First-principles data

1. orthorhombic BaP₂O₄H₄ in Ccce, No. 68, +1% uniaxial strain parallel to [001]: HSE06+D3(BJ) calculated bandgap energy 6.49 eV
2. Li4RuO4 in I4/m: HSE calculated bandgap energy 0.00 eV
3. monoclinic RbSc₅Te₈ in C2/m, No. 12, +2% uniaxial strain parallel to [100]: HSE calculated bandgap energy 1.11 eV
4. cubic IrAl₂ in Fm3̄m, No. 225, -2% uniaxial strain parallel to [111]: SCAN calculated bandgap energy 0.00 eV
5. rhombohedral ZnGaAsS in R3m, No. 160, -1.6% (0001) biaxial strain: r²SCANh calculated bandgap energy 1.94 eV
6. orthorhombic Te in Pnnm, No. 58: r²SCAN+D4 calculated bandgap energy 0.35 eV [experiment: Te (hexagonal, P3121): band gap = 0.34 eV]
7. rhombohedral AlB₆N₇ in R3, No. 146: HSE calculated bandgap energy 5.35 eV
8. rhombohedral V₃Mo₃Sn₂ in R3̄, No. 148: HSE12 calculated bandgap energy 0.00 eV
9. bcc Sr, -1.5% (111) biaxial strain: LDA calculated bandgap energy 0.00 eV [experiment: unstrained Sr (Fm-3m): band gap = 0 eV (a metal, no gap)]
10. rhombohedral Sb₃AsSe₃ in R3̄m, No. 166, in the Sb₃AsTe₃ lattice: HSE06+D3(BJ) calculated bandgap energy 0.00 eV
11. LaInS2 in R-3m, at 0.5 GPa: HSE calculated bandgap energy 2.11 eV
12. trigonal CsCuIrCl₆ in P312, No. 149: PBEsol+DMFT calculated bandgap energy 0.00 eV
13. trigonal In₅AlN₄P₂ in P3m1, No. 156, uniaxial ε_[112̄0] = +2%, ε_⊥ = 0: GGA-PBEsol calculated bandgap energy 0.00 eV
14. monoclinic HfWS₂Se₂ in Cm, No. 8: HSE12s calculated bandgap energy 0.00 eV
15. monoclinic Te₂SeSO₈ in Cm, No. 8, uniaxial ε_[100] = -2.4%, ε_⊥ = 0: DD-r²SCANH calculated bandgap energy 5.01 eV
16. monoclinic NbWRu₂Ni₄Si₁₀ in C2, No. 5, external pressure of 4.5 GPa: LAK calculated bandgap energy 0.00 eV
17. hexagonal Zr₃Pd₂PtIn₃ in P6̄2m, No. 189: LDA calculated bandgap energy 0.00 eV
18. B19 TiPd in Pmma, -3.6% uniaxial strain along [100], other dimensions held: HSE calculated bandgap energy 0.00 eV
19. monoclinic In₅AlP₆ in Pm, No. 6, +1.5% (010) biaxial strain: GLLB-SC calculated bandgap energy 1.56 eV
20. orthorhombic GdCoPbSi₂ in Fmm2, No. 42: HISS calculated bandgap energy 0.00 eV
21. tetragonal TaV₇ in I4/mmm, No. 139, +3% [001]/[100] shear strain: r²SCAN calculated bandgap energy 0.00 eV
22. tetragonal Zr₂MoGe₂ in P4/mbm, No. 127, in the Ti₂MoGe₂ lattice: rMS-RPBEl calculated bandgap energy 0.00 eV
23. rhombohedral VTe₂ in R3m, No. 160, external pressure of 1.5 GPa: r²SCAN+D3(BJ) calculated bandgap energy 0.00 eV
24. orthorhombic InGa₆As₅P₂ in Imm2, No. 44: GGA-PBEsol calculated bandgap energy 0.49 eV
25. orthorhombic Au₂CuAlTe₄ in Fmm2, No. 42: rev-vdW-DF2 calculated bandgap energy 0.00 eV
26. Sc2ZrNiCu2Al3 in Amm2: LDA calculated bandgap energy 0.00 eV
27. monoclinic ordered GeSe₀.₂₅Te₀.₇₅ in Pm, No. 6, -0.8% uniaxial strain parallel to [100]: LDA (VWN) calculated bandgap energy 0.31 eV
28. rhombohedral Co₃Pd₂ in R3̄m, No. 166, FM: GGA-PBEsol calculated bandgap energy 0.00 eV
29. rhombohedral Na₂PdBr₆ in R3̄, No. 148: PBEsol+DMFT calculated bandgap energy 1.03 eV
30. monoclinic Sr₂Ni₂SnSi₃ in Cm, No. 8: HSE calculated bandgap energy 0.00 eV
31. orthorhombic ordered NaBr₀.₅I₀.₅ in Imma, No. 74: GW (G0W0@PBEsol) calculated bandgap energy 5.67 eV
32. n-butane (C₄H₁₀), (001) plane strained biaxially by -3.6%, remaining dimensions unchanged: SCC-DFTB+LJ (tight binding) calculated bandgap energy 12.88 eV